Experimentally, TaPd3 (I4/mmm) has a formation enthalpy of -144.4 kJ/mol (direct synthesis calorimetry at 1473 K).
Q: What does DFT-r2SCAN give for TaPd3 (space group Pm-3m)?
A: The E_form is -0.29 eV atom⁻¹.

Task: estimate the DFT-r2SCAN result for orthorhombic Sc2Zn (space group Pnma, orthorhombic).
Answer: E_form -0.29 eV atom⁻¹

Task: estimate the DFT-r2SCAN result for trigonal CaTa2Ru3 (space group P-3m1, trigonal).
Answer: E_form -0.22 eV atom⁻¹

Q: What does DFT-r2SCAN give for monoclinic FeRhS4 (space group P21/c, monoclinic)?
A: The E_form is -0.48 eV atom⁻¹.

Task: estimate the DFT-r2SCAN result for monoclinic La2Dy3Pt4 (space group P21/c, monoclinic).
Answer: E_form -1.26 eV atom⁻¹

Q: What does DFT-r2SCAN give for hexagonal Ti2GeH (space group P63/mmc, hexagonal)?
A: The E_form is -0.40 eV atom⁻¹.

Q: What does r2SCAN+rVV10 give for monoclinic Bi3SeS3 (space group P21/m, monoclinic)?
A: The E_form is -0.31 eV atom⁻¹.

Task: estimate the DFT-HSE06 result for orthorhombic AgInTeS (space group I212121, orthorhombic).
Answer: E_form -0.46 eV atom⁻¹

Task: estimate the DFT-HSE06 result for monoclinic Be2Ge2AsP3 (space group C2, monoclinic).
Answer: E_form -0.32 eV atom⁻¹

Task: estimate the DFT-r2SCAN result for orthorhombic Mg3MoN4 (space group Pmn21, orthorhombic).
Answer: E_form -1.01 eV atom⁻¹

Q: What does DFT-r2SCAN give for cubic La4AuTe3 (space group Pm-3m, cubic)?
A: The E_form is -1.55 eV atom⁻¹.

Task: estimate the DFT-r2SCAN result for alpha-copper(II) pyrovanadate.
Answer: E_form -1.88 eV atom⁻¹

Task: estimate the DFT-r2SCAN result for monoclinic Ti5N2 (space group C2/c, monoclinic).
Answer: E_form -1.23 eV atom⁻¹

In experiments on HgSe (F-43m), the formation enthalpy is -59.5 kJ/mol (298 K).
Task: estimate the DFT-PBEsol result for tiemannite (mercuric selenide).
Answer: E_form -0.21 eV atom⁻¹

Q: What does DFT-r2SCAN give for orthorhombic SmMn2O5 (space group Pbam, orthorhombic)?
A: The E_form is -2.71 eV atom⁻¹.

Q: What does DFT-r2SCAN give for orthorhombic ScTi2N (space group Cmmm, orthorhombic)?
A: The E_form is -1.03 eV atom⁻¹.

Q: What does r2SCAN+rVV10 give for monoclinic Rb2Sn2S3 (space group P21/c, monoclinic)?
A: The E_form is -0.93 eV atom⁻¹.

Q: What does DFT-r2SCAN give for cubic antiperovskite lithium oxychloride?
A: The E_form is -1.99 eV atom⁻¹.

Q: What does r2SCAN+rVV10 give for rhombohedral RhBO3 (space group R-3c, rhombohedral)?
A: The E_form is -1.80 eV atom⁻¹.

Task: estimate the HSE06+D3 result for rhombohedral CdGa4As4Se (space group R3m, rhombohedral).
Answer: E_form -0.45 eV atom⁻¹

Q: What does DFT-r2SCAN give for roterbärite (BiCuPdSe3)?
A: The E_form is -0.37 eV atom⁻¹.

When PbO2 (P42/mnm) is measured, the formation enthalpy is -277.4 kJ/mol (tetragonal, 298 K).
Task: estimate the DFT-r2SCAN result for beta-lead(IV) oxide (space group P42/mnm, tetragonal).
Answer: E_form -0.95 eV atom⁻¹

Q: What does DFT-r2SCAN give for monoclinic YCrO4F (space group C2/m, monoclinic)?
A: The E_form is -2.87 eV atom⁻¹.

Task: estimate the r2SCAN+rVV10 result for Sb5Se5S2 (space group C2/m).
Answer: E_form -0.20 eV atom⁻¹